When CaCuAs2O7 (P21/c) is calculated with HSE06 hybrid DFT, the electronic contribution to the dielectric constant is 3.15, the refractive index (RI) is 1.78, the linear birefringence is 0.076, the reflectance in the transparent region below the gap is 0.078 and the electronic polarizability is 14.1 Å³ per formula unit.

When ScLiSiO4 (No. 62) is calculated with r2SCAN meta-GGA, the electronic contribution to the dielectric constant is 3.23, the ionic dielectric constant is 7.85, the refractive index (RI) is 1.80, the linear birefringence is 0.051, the reflectance in the transparent region below the gap is 0.081 and the electronic polarizability is 7.61 Å³ per formula unit.

When Ba2CaMoO6 (Fm-3m) is calculated with HSE06 hybrid DFT, the electronic contribution to the dielectric constant is 4.19, the refractive index (RI) is 2.05, the linear birefringence is 0.000, the reflectance in the transparent region below the gap is 0.118 and the electronic polarizability is 18.2 Å³ per formula unit.

We ran HSE06 hybrid DFT on ZnSr2SbP (No. 36) and found that its electronic contribution to the dielectric constant is 8.34, its refractive index (RI) is 2.89, its linear birefringence is 0.279, its reflectance in the transparent region below the gap is 0.236 and its electronic polarizability is 24.4 Å³ per formula unit.

We ran r2SCAN meta-GGA on Na2KBO3 (No. 59) and found that its electronic contribution to the dielectric constant is 2.39, its ionic dielectric constant is 3.96, its refractive index (RI) is 1.55, its linear birefringence is 0.067, its reflectance in the transparent region below the gap is 0.046 and its electronic polarizability is 7.01 Å³ per formula unit.

We ran r2SCAN meta-GGA on tetragonal WBaO4 and found that its electronic contribution to the dielectric constant is 3.27, its ionic dielectric constant is 5.42, its refractive index (RI) is 1.81, its linear birefringence is 0.000, its reflectance in the transparent region below the gap is 0.083 and its electronic polarizability is 10.4 Å³ per formula unit. In the lab, it shows a refractive index of 1.84.

When SnTiCrO6 (No. 102) is calculated with HSE06 hybrid DFT, the electronic contribution to the dielectric constant is 6.04, the refractive index (RI) is 2.46, the linear birefringence is 0.007, the reflectance in the transparent region below the gap is 0.178 and the electronic polarizability is 14.4 Å³ per formula unit.

We ran HSE06 hybrid DFT on In2ZnSe4 (No. 111) and found that its electronic contribution to the dielectric constant is 6.58, its refractive index (RI) is 2.56, its linear birefringence is 0.013, its reflectance in the transparent region below the gap is 0.193 and its electronic polarizability is 29.1 Å³ per formula unit. When In2ZnSe4 (I-4) is measured, the electronic permittivity is 6.84 (film, nanostructure, transmittance and reflectance).